We ran DFT-PBEsol on Li2InGaS4 (space group I-4, no. 82) and found that its relative permittivity εr (electronic contribution, averaged over directions) is 5.067, its n_avg (long-wavelength limit, mean over directions) is 2.251 and its birefringence n∥ − n⊥ relative to the optic axis is 0.071.
We ran DFT-r2SCAN on the (101) surface of CaPb (space group P4/mmm, no. 123) (film 11.2 angstroms in thickness) and found that its avg. NN distance rNN is 3.367 Å, its slab thickness between the outermost nuclei is 8.506 Å and its shortest interatomic contact is 3.344 Å.
We ran PET-MAD-S 1.6 (machine-learned potential) on B4AlSb3As2 (space group Imm2, no. 44) and found that its shear sound speed (polycrystalline) is 3.541 km s⁻¹ and its Debye temperature derived from elastic moduli is 444.7 K.
When a neutral missing Se atom (V_Se) (site 2 of 2) in CdZn7Se2Te6 (space group Pmm2, no. 25) (relative to the pure elements, supercell of 32 atoms) is calculated with PET-MAD-S 1.6+D3(BJ) (machine-learned potential), the formation energy E_f is 3.82 eV.
When the (11-20) surface of FrScSe2 (space group P63/mmc) (10.0 Å film) is calculated with vdW-DF2 (remark: doubtful: it includes the strain energy of another functional's geometry), the surface energy σ is 0.32 J/m2.
When a (001) thin film of TiTa2W8 (thickness t ≈ 14 Å (ordered-cell indices), Nb substitution at the outermost W sites) is calculated with DFT-r2SCAN, the workfunction is 3.73 eV.
When Ti4Mn16AlGa3 (space group P-43m, no. 215) is calculated with DFT-r2SCAN (remark: doubtful: the cells may be in different spin or electronic states, so their differences needn't come from the stated change), the formation energy per atom is 0.06 eV atom⁻¹.
We ran DFT-PBEsol on substitutional Na on the Nb site (Na_Nb) in β-Nb2C (1 of 18 replaced) and found that its density of states N(E) averaged over approximately EF ± 0.4 eV is 0.534 states/eV per atom.
When substitutional Bi on the Te site (Bi_Te) (4-fold site) in Tl2SnTe5 (space group Fmmm, no. 69) (1 of 20 replaced) is calculated with DFT-HSE06 (remark: doubtful: it includes the strain energy of another functional's geometry), the energy of substitution is 0.06 eV.
We ran HISS on the (110) surface of Ag4Cu (space group C2/c, no. 15) (film 8.7 angstroms in thickness) (remark: doubtful) and found that its density of states N(E) averaged over approximately EF ± 0.2 eV is 0.269 states/eV per atom.
When Co10CuNi (space group Cm, no. 8) is calculated with WC, the magnetic moment per atom is 1.36 μB per atom.
Measurements on undoped BiO2 (C2/c) find a band gap of 2.0 eV (powder). When substitutional Sn on the Bi site (Sn_Bi) (site 1 of 2) in BiO2 (space group Pnna, no. 52) (1 of 16 replaced) is calculated with r2SCAN+D3(BJ)-ATM, the calculated max. energy gap near EF is 1.209 eV and the calculated energy gap between occupied and unoccupied states is 0.000 eV.
We ran HISS on the (010) surface of ScTa2Ru (space group Immm, no. 71) (film 9.0 angstroms in thickness) and found that its workfunction is 4.57 eV.
We ran r2SCAN+SOC on neutral antisite Si on the Rh sublattice (Si_Rh) (11-fold site) in NbRh5Si (space group P4/mmm, no. 123) (relative to the pure elements, supercell of 28 atoms) (remark: doubtful: it includes the strain energy of another functional's geometry) and found that its formation energy E_f is -0.27 eV.
We ran DFT-r2SCAN on substitutional Pt on the Pd site (Pt_Pd) (next to 12 Pd) in CoPd3 (space group P4/mmm, no. 123) (1 of 24 replaced) (remark: doubtful: the cell isn't fully relaxed) and found that its density of states N(E) averaged over approximately EF ± 0.4 eV is 0.894 states/eV per atom, its spin polarization around the Fermi energy is -52.01 %, its total magnetic moment per cell is 24.65 Bohr magnetons and its highest spin moment of any atom is 2.328 Bohr magnetons.
We ran DFT-HSE06 on a freestanding sheet of CoTeBr (space group Pmmn, no. 59) (1L) and found that its density of states N(E) averaged over approximately EF ± 0.2 eV is 0.231 states/eV per atom, its spin polarization around the Fermi energy is 13.29 % and its highest spin moment of any atom is 0.801 Bohr magnetons.
When Sn3Si7 (space group Imm2, no. 44) is calculated with DFT-HSE06, the density of states N(E) averaged over approximately EF ± 0.4 eV is 0.056 states/eV per atom.
We ran DFT (LDA) on a freestanding sheet of Na2ZrCl6 (space group R-3, no. 148) (1L) (remark: doubtful: it includes the strain energy of another functional's geometry) and found that its formation energy per atom is -1.99 eV atom⁻¹.
When Ta4WRu (space group P4/mmm, no. 123) is calculated with optB88-vdW, the density of states N(E) averaged over approximately EF ± 0.2 eV is 0.502 states/eV per atom.
When the (11-20) surface of NaSmSe2 (space group R-3m, no. 166) (film 8.4 angstroms in thickness) is calculated with DFT-PBEsol, the density of states N(E) averaged over approximately EF ± 0.2 eV is 2.162 states/eV per atom, the spin polarization around the Fermi energy is 99.07 % and the highest spin moment of any atom is 5.371 Bohr magnetons.
We ran r2SCAN+D3(BJ) on WMo4Se10 (space group Cm, no. 8) and found that its a is 13.14 Å, its lattice parameter b is 3.303 Å and its length of lattice vector c is 14.85 Å.
When the (010) surface of Sr2SnO2S2 (space group C2/m, no. 12) (film 3.8 angstroms in thickness) is calculated with DFT-HSE06, the calculated band-gap energy is 4.14 eV.
When a neutral missing Si atom (V_Si) (site 7 of 8) in SnGe5Si8 (space group Cm, no. 8) (relative to the pure elements, supercell of 28 atoms) is calculated with DFT-r2SCAN, the formation energy E_f is 2.95 eV.
When Ti4NO (space group I41md, no. 109) is calculated with PBEsol+DMFT, the largest local d moment surviving at long times in the paramagnet is 0.106 Bohr magnetons, the largest instantaneous d-shell magnetic moment is 1.583 Bohr magnetons and the mass enhancement m*/m is 1.206.